Computed values

| Compound | Space group | Case | lab value | Functional | Remark | Result |
|---|---|---|---|---|---|---|
| Ca4 Cd1 Se6 Sr1 | C2/m, No. 12 | -3.6% biaxial strain in the (010) plane | - | PET-OMat-S (machine-learned potential) | - | total energy per atom referenced to zero strain 21.67 meV per atom; average in-plane stress (tensile positive) -3.716 GPa |
| Ge2 Pb1 S1 Se2 | P-3m1, No. 164 | - | - | r2SCAN | - | E_f -0.28 eV atom⁻¹ |
| Cd5HgTe6 | P3m1 | - | - | PET-MAD-S 1.6 (machine-learned potential) | - | Voigt–Reuss–Hill shear modulus 13.51 GPa; Hill-averaged Young's modulus 36.27 GPa; second-order elastic constant C11 57.74 GPa; second-order elastic constant C12 30.99 GPa; second-order elastic constant C13 25.13 GPa; second-order elastic constant C33 66.59 GPa |
| In1 Y1 Zr1 | P63/mmc, No. 194 | on the lattice of ScZrIn | - | WC | - | density of states within about 0.2 eV of the Fermi energy 1.326 states/eV per atom |
| AgZnInTe2Se | P1 | - | - | r2SCAN+D4+SOC | - | CBM effective mass 0.07 m₀ |
| Bi1 S6 Sb1 Y2 | Pm, No. 6 | - | - | PBEsol | - | polycrystalline transverse sound velocity 2.437 km s⁻¹; θ_D^el 285.5 K |
| Cu1 Ir1 Li4 | I422, No. 97 | - | - | LDA | - | density of states within about 0.2 eV of the Fermi energy 0.251 states/eV per atom |
| Hf2 Nb1 S3 Te3 | P3m1, No. 156 | - | - | rVV10 | - | second-order elastic constant C33 46.53 GPa; second-order elastic constant C44 11.87 GPa; ν_H 0.243 |
| In3PAs2 | P63mc | - | In3PAs2 (alloy, F-43m): band gap 0.7 eV (0 K, transmission edge and photoluminescence) | HSEsol | - | calculated bandgap energy 0.58 eV |
| Hf1 Si1 Zn2 | P4/mmm, No. 123 | - | - | optB88-vdW | - | mean atomic volume 15.8 Å³/atom |
| Ag1 Ba1 Cu1 S4 V1 | C2, No. 5 | - | - | WC | doubtful: it includes the strain energy of another functional's geometry | E_f -0.95 eV atom⁻¹ |
| Al3 Cu3 S5 Se1 | P31m, No. 157 | - | - | PBEsol | - | Voigt–Reuss–Hill shear modulus 24.47 GPa; Hill-averaged Young's modulus 66.74 GPa; ω_max(Γ) of the simulation cell 497.7 cm-1; mixing energy relative to CuAlSe2 and CuAlS2 in the P3m1 structure 11.71 meV per atom; ν_H 0.364; speed of sound (longitudinal, polycrystalline) 5.505 km s⁻¹ |
| Al1 Ti1 | Fd-3m, No. 227 | - | - | r2SCAN | without LO-TO splitting | highest Γ-point phonon frequency 293 cm-1 |
| Ge1 O6 Si1 Sr2 | Fm-3m, No. 225 | - | - | r2SCAN | - | E_f -2.72 eV atom⁻¹ |
| Ag3 Ca1 Si2 | Cmmm, No. 65 | - | - | HSE06 | - | calculated bandgap energy 0.00 eV |
| Cu4 Hf1 Pt1 | F-43m, No. 216 | - | - | PET-OMat-S (machine-learned potential) | - | E_f -0.38 eV atom⁻¹ |
| La1 Mg1 Ni2 Sb2 | P-3m1, No. 164 | - | - | HSE06 | - | E_f -0.78 eV atom⁻¹ |
| Al1 Mg1 Y1 | Imma, No. 74 | - | - | MS2 | - | mean atomic volume 22.6 Å³/atom |
| Mg1 Rh1 Zr2 | P4mm, No. 99 | +1.5% uniaxial strain along [110], other dimensions held | - | PET-OMAD-S (machine-learned potential) | - | total energy per atom referenced to zero strain 2.480 meV per atom; applied uniaxial stress (σ > 0 for tension) 2.540 GPa |
| Cr2 Mo6 Ti3 Zr1 | R3m, No. 160 | on the lattice of Hf3ZrMo6Cr2 | - | PBEsol | - | frequency of the lowest Γ-point optical mode (negative values denote imaginary frequencies) 103.1 cm-1 |
| Ir1 Na1 Se2 | R3m, No. 160 | - | - | PBEsol | without LO-TO splitting | highest Γ-point phonon frequency 221 cm-1 |
| Pd1 Zn2 | Fm-3m, No. 225 | - | - | r2SCAN | - | ρ_calc 7.755 g/cm3; mean NN distance 2.545 Å; a 5.879 Å; mean distance d_avg of the 4 nearest atoms from the Zn site 2.545 Å |
| N4 Ta3 Ti3 | P4mm, No. 99 | on the lattice of Ta3W3N4 | - | HSE06 | - | density of states within about 0.2 eV of the Fermi energy 0.410 states/eV per atom |
| C1 N4 Ru4 Ta1 | P3m1, No. 156 | - | - | PBEsol | - | E_f 0.27 eV atom⁻¹ |
| Ni1 Pd1 Si2 | Pmc21, No. 26 | - | - | PBEsol | - | electron-phonon resistivity at 300 K 13.7 uOhm cm |
| In1 N3 Zr2 | C2/m, No. 12 | - | - | HISS | - | density of states within about 0.4 eV of the Fermi energy 0.150 states/eV per atom |
| Hg5 Se4 Te1 | R3m, No. 160 | -2.4% uniaxial strain along [0001] | - | r2SCAN+D3(BJ)-ATM | - | total energy per atom referenced to zero strain 2.912 meV per atom; applied uniaxial stress (σ > 0 for tension) -1.254 GPa |
| YScAg2 | Fm-3m | - | - | r2SCAN | - | mean atomic volume 21.9 Å³/atom |
| In2Al3PAs4 | I-4m2 | at 6 GPa | - | PET-OMAD-S (machine-learned potential) | - | mean atomic volume 22.5 Å³/atom |
| Ga1 In1 S1 Se1 | P63mc, No. 186 | +2.25% shear strain between [1-100] and [0001] | - | SG4 | - | calculated E_g (direct) 0.770 eV |
| Al1 Mn1 | Pm-3m, No. 221 | - | - | LDA | without LO-TO splitting | highest Γ-point phonon frequency 353 cm-1 |
| Pb4 S5 Zn1 | I4, No. 79 | - | - | HSE06 | - | E_f -0.56 eV atom⁻¹ |